DFT results

Sr3CaCuAgSb2 (Pm, No. 6), 2 + 2 superlattice | MACE-MPA-0 (machine-learned potential) | bulk modulus B0 31 GPa
FePtCo2Pd8 (Pm, No. 6) | DFT-PBEsol | calculated density 12.19 g/cm^3 | mean nearest-neighbour (NN) spacing 2.615 angstrom | cell parameter a 4.667 angstrom | length of lattice vector b 5.412 angstrom | cell length c 6.579 angstrom | interaxial angle β in the conventional cell 90.49 deg
Ca2LiCdGa6 (P-4m2, No. 115), 2 + 2 superlattice | DFT-PBEsol | electronic density of states near the Fermi level (within about 0.4 eV) 0.297 states/eV per atom
PbSnSe2, atomically thin sheet | PET-MAD-S 1.6 (machine-learned potential) (remark: doubtful: it includes the strain energy of another functional's geometry) | formation energy from the elements -0.4 eV atom⁻¹
Lu (P63/mmc, No. 194) | DFT-PBEsol | electronic density of states near the Fermi level (within about 0.4 eV) 1.469 states/eV per atom
HfZrTa2Ge2 (I4mm, No. 107) | PET-MAD-S 1.6 (machine-learned potential) | elastic stiffness coefficient c11 157.8 GPa | elastic stiffness coefficient c12 169.8 GPa | elastic stiffness coefficient c13 71.87 GPa | elastic stiffness coefficient c33 288.1 GPa | elastic stiffness coefficient c44 67.12 GPa
PdPtNi6 (P-3m1, No. 164), 2 + 2 superlattice | PET-OMat-S (machine-learned potential) | Voigt–Reuss–Hill shear modulus 64.21 GPa | modulus of elasticity (Hill average) 173.8 GPa | polycrystalline Poisson's ratio ν (Hill average) 0.353 | longitudinal wave velocity of the polycrystalline aggregate 5.018 km s⁻¹ | speed of sound (shear waves, polycrystal) 2.390 km s⁻¹ | Debye temperature derived from elastic moduli 348.9 K
NaCuMnSe2 (P3m1, No. 156) | PBEsol0 | net spin moment 1.0 μ_B/atom
SnGeSi2C2 (I-4m2, No. 119), 1 + 1 superlattice | DFT (LDA) | electronic density of states near the Fermi level (within about 0.4 eV) 0.292 states/eV per atom
SrCuAlN (P4/nmm, No. 129) | PET-MAD-S 1.6 (machine-learned potential) | Voigt–Reuss–Hill shear modulus 35.83 GPa | modulus of elasticity (Hill average) 93.63 GPa | elastic stiffness coefficient c11 113.1 GPa | elastic stiffness coefficient c12 54.32 GPa | elastic stiffness coefficient c13 64.43 GPa | elastic stiffness coefficient c33 142.2 GPa
In3GaTe2S2 (Pm, No. 6) | DFT-PBEsol | average distance from Te to its 3 nearest neighbors 2.787 angstrom
LiPdAu (Imma, No. 74), 1 + 1 superlattice | BLYP | calculated band gap 0.0 eV
Pd2Pb2SeS (Pc), 2 + 2 superlattice | MS2 | electronic density of states near the Fermi level (within about 0.4 eV) 0.287 states/eV per atom
Zr4CN2 (I-4m2) | DFT-PBEsol | formation energy from the elements -1.4 eV atom⁻¹
Mn2AlIn (P4/mmm) | PET-OMat-S (machine-learned potential) | V/N 15 Å³ per atom
Zr2SnPt (C2/m, No. 12), 2 + 2 superlattice | DFT-PBEsol | formation energy from the elements -0.8 eV atom⁻¹
Mo4Co2CuNi (Pmm2, No. 25), 2 + 2 superlattice | DFT (r2SCAN) | electronic density of states near the Fermi level (within about 0.4 eV) 0.787 states/eV per atom
YLuGe2 (Pmma, No. 51), 1 + 1 superlattice | SevenNet-0 (machine-learned potential) | V/N 22 Å³ per atom
wolframite-type MgMoO4 | DFT (r2SCAN) | V/N 11 Å³ per atom; vs experimental value: MgMoO4 (C2/m): volume 13.23 Å³/atom (293 K, diffraction)
InSn (P-6m2, No. 187), 3 + 3 superlattice | DFT-PBEsol | electronic density of states near the Fermi level (within about 0.4 eV) 0.541 states/eV per atom
rock salt PbSe | DFT-PBEsol | bulk modulus B0 54 GPa; vs experimental value: bulk modulus 54 GPa (cubic, from elastic constants)
ε-Ag3Sn (Pmmn) | hybrid DFT (HSE06) | electronic density of states near the Fermi level (within about 0.4 eV) 0.235 states/eV per atom
Hf3Zr3Ge2N (P31m, No. 157), 1 + 1 superlattice | hybrid DFT (HSE06) | electronic density of states near the Fermi level (within about 0.4 eV) 0.575 states/eV per atom
LaRhIn2 (Cmcm, No. 63) | vdW-DF-cx | calculated band gap 0.0 eV
ZnCdC2N4 (P-3m1, No. 164), 3 + 3 superlattice | hybrid DFT (HSE06) | strong-absorption edge at α = 10 × 10⁴ cm⁻¹ 5.205 eV | reflectance R at λ = 589 nm 12.49 % | index of refraction at 589 nm 2.093 | k (589 nm) 0.000 | index of refraction at 193 nm 2.087 | k (193 nm) 1.410
TiFeIrAl (F-43m) | PET-OMat-S (machine-learned potential) | V/N 13 Å³ per atom
BaPtGaSn2 (I4mm) | r2SCAN+SOC | electronic density of states near the Fermi level (within about 0.4 eV) 0.358 states/eV per atom
Hg2SnGeAs4 (I-4, No. 82) | DFT-PBEsol | V/N 27 Å³ per atom
Fe3Pd2Pt2Ni (I4mm), 1 + 1 superlattice | rVV10 | formation energy from the elements -0.1 eV atom⁻¹
Er2SbSe (R-3m) | hybrid DFT (HSE06) | calculated band gap 0.0 eV
V3Ni (Pm-3n, No. 223) | DFT (LDA) | electronic density of states near the Fermi level (within about 0.4 eV) 1.345 states/eV per atom
BeCu2SiS4 (Amm2, No. 38) | DFT (r2SCAN) | calculated density 3.648 g/cm^3 | mean nearest-neighbour (NN) spacing 2.146 angstrom | cell parameter a 3.538 angstrom | length of lattice vector b 7.118 angstrom | cell length c 10.57 angstrom | average distance from S to its 4 nearest neighbors 2.217 angstrom